Computed values

When BiSbTe₃ (Cc) is calculated with PBE, the E_form is -0.07 eV/atom.

We ran PW91 on a two-dimensional crystal of WNbTe₄ (uniaxial ε = +3% along the shortest lattice translation) (remark: doubtful: the average over energy may be far from the value at the Fermi level itself, and can even change the other way) and found that its DOS within ~0.2 eV of E_F is 0.676 states/eV per atom.

We ran PBE on δ-TaN (Fm3̄m) and found that its V/N is 10.8 Å³/atom. Experimentally, TaN (P6/mmm) has a volume of 11.31 Å³/atom (diffraction).

When Ru₄C (Pm3̄m) is calculated with PBE, the theoretical density is 10.82 g/cm3, the average distance from each atom to its closest neighbor is 2.164 Å, the lattice parameter a is 3.997 Å and the mean radius of the first coordination shell around the ruthenium site is 2.550 Å.

We ran AM05 on SnTiBa₂O₆ (P4/mmm) ((001) in-plane biaxial strain of +1%) and found that its strain energy is 2.262 meV per atom and its mean biaxial stress (tension positive) is 3.027 GPa.

When SnGe₆Pb (P3m1) is calculated with LDA, the lattice parameter a is 4.143 Å, the cell length c is 13.73 Å, the theoretical density is 6.196 g/cm3, the average distance from each atom to its closest neighbor is 2.508 Å, the minimum first-shell coordination distance d_min of Sn is 2.574 Å and the longest Sn bond length in the first coordination shell is 2.642 Å.

We ran PET-OMAD-S (machine-learned potential) on fluorite-type CuAl₂ and found that its frequency of the lowest Γ-point optical mode (negative values denote imaginary frequencies) is 260.3 cm⁻¹.

When a two-dimensional crystal of Cd₂SSe is calculated with PBE (remark: doubtful), the IP is 4.88 eV.

We ran PBEsol on NiCoNa₂O₄ (P3̄m1) and found that its DOS within ~0.2 eV of E_F is 0.379 states/eV per atom, its spin polarization near the Fermi level is 78.46 % and its largest on-site spin moment is 0.734 Bohr magnetons.

When T′-CuLa₂O₄ (I4/mmm) is calculated with MACE-MPA-0 (machine-learned potential), the V/N is 14.7 Å³/atom. Measurements on CuLa2O4 (Cmce) find a volume of 13.58 Å³/atom (diffraction).

When Zn₃Cd₂S₃Se₂ (R3m) is calculated with WC, the frequency of the lowest Γ-point optical mode (negative values denote imaginary frequencies) is 24.13 cm⁻¹.

We ran PBE on Ru₂Ta₄C₃N₃ (P6̄2m) (remark: doubtful) and found that its DOS within ~0.4 eV of E_F is 0.553 states/eV per atom.

When PtZrS₄ (C2/m) (+0.8% strain applied along the [001] axis) is calculated with PBE0@PBE, the calculated min. direct gap is 2.202 eV.

We ran r2SCAN on In7P2As5 (R3m) and found that its E_form is -0.38 eV/atom.

When TiGeSi (Fdd2) (P = 1.5 GPa) is calculated with PBEsol, the calculated band gap is 0.00 eV.

When W2SSe3 (P2/m) (+1% biaxial strain in the (001) plane) is calculated with HSE06@PBE, the calculated band gap is 1.22 eV.

We ran MACE-MPA-0+D3(BJ) (machine-learned potential) on TaBiO₄ (Cmmm) and found that its E_form is -2.32 eV/atom.

We ran LDA on BN (P-6m2) (-2.4% biaxial strain in the (0001) plane) and found that its frequency of the lowest Γ-point optical mode (negative values denote imaginary frequencies) is 51.09 cm⁻¹.

We ran r2SCAN on CeSrO₃ (P3m1) ((0001) in-plane biaxial strain of +0.8%) and found that its V/N is 15.5 Å³/atom.

When LuIn3 (Pm-3m) (on the lattice of LaIn3) is calculated with PBEsol (remark: doubtful), the DOS within ~0.2 eV of E_F is 0.414 states/eV per atom and the mean Fermi speed is 7.995 10⁵ m/s.

When PbFe₆Y₁₂ (Im3̄) is calculated with PBE, the E_form is -0.11 eV/atom.

When Ge₇Si (Pmm2) ((100) in-plane biaxial strain of +3%) is calculated with PET-MAD-S 1.6 (machine-learned potential), the V/N is 23.6 Å³/atom.

When Nb₂AgNaO₆ (R3) is calculated with SevenNet-l3i5 (machine-learned potential), the E_form is -2.09 eV/atom.

We ran PBE on In₂GeSiO₇ (Cm) and found that its effective mass of electrons is 0.29 m_0.

We ran PBEsol on Al₂Ga₃InAs₆ (Cm) and found that its calculated min. direct gap is 0.497 eV.

We ran r2SCAN on NaCl-type BaTe and found that its V/N is 44.0 Å³/atom. In the lab, BaTe (Fm-3m) shows a volume of 42.62 Å³/atom (diffraction).

When NbTaN (Cm) ((001) in-plane biaxial strain of +1.5%) is calculated with PBEsol, the DOS within ~0.2 eV of E_F is 0.370 states/eV per atom, the strain energy is 7.953 meV per atom and the mean biaxial stress (tension positive) is 6.851 GPa.

When InAl2N3 (Cmc21) is calculated with PBEsol, the harmonic mean of the directional hole effective masses is 0.559 m_0.

When Sb₄S₃Te₃ (C2/m) is calculated with PBE+D3(BJ) (remark: without LO-TO splitting), the highest optical phonon frequency at Γ is 243 cm⁻¹.

When CuInH₂O₂ (P4̄m2) (P = 6 GPa) is calculated with PBE, the ΔV/V_0 is -7.954 %.

When TaGe (Fm3̄m) is calculated with PBEsol (remark: doubtful), the mean Fermi speed is 6.102 10⁵ m/s.

We ran PBEsol on CoLi₂Cl₄ (Cmmm) and found that its largest on-site spin moment is 2.462 Bohr magnetons. Measurements on it find an ordered moment of 2.19 μB (for Co, in a crystal that orders only below 7 K, at 3.5 K, by neutron diffraction, on a powder).